Calculated properties

According to r2SCAN+U+rVV10, TiCl3 (space group Fddd) has a volume of 24 Å³/atom. Experimentally, TiCl3 (R-3) has a volume of 24.04 Å³/atom (diffraction).
According to DFT-PBE, RbMnBr2Cl2 (space group R-3) has a volume of 32 Å³/atom.